Crystal	Symmetry	experimental value	Functional	Atomic volume [Å3/atom]
Sc4NiGe8	Pmm2, No. 25	-	r²SCAN	18
LiMn3Cl8	C2/m, No. 12	-	r2SCAN+rVV10	22
Cu2SiSe3	Cc	-	optB88-vdW	21
MgHgS2	P-4m2	-	r2SCAN+rVV10	24
Y5Sn3	P63/mcm, No. 193	volume = 28.03 Å³/atom (diffraction)	r²SCAN	29
CaMnSe2	R-3m, No. 166	-	r²SCAN	23
CaSi2O5	P-1, No. 2	CaSi2O5 (C2/c): volume = 10.00 Å³/atom (diffraction)	r²SCAN	10
Hf2NiAl3	R-3m, No. 166	-	r²SCAN	16
monoclinic barium iridate	C2/m, No. 12	BaIrO3 (Pm-3m): volume = 13.79 Å³/atom (diffraction)	r²SCAN	14
BaLaCuS3	Pnma, No. 62	-	HSE	24
CaCu2Sn2	C2/m, No. 12	-	r2SCAN+rVV10	21
Hf2Ni2Rh4B	I4/mmm	-	r²SCAN	13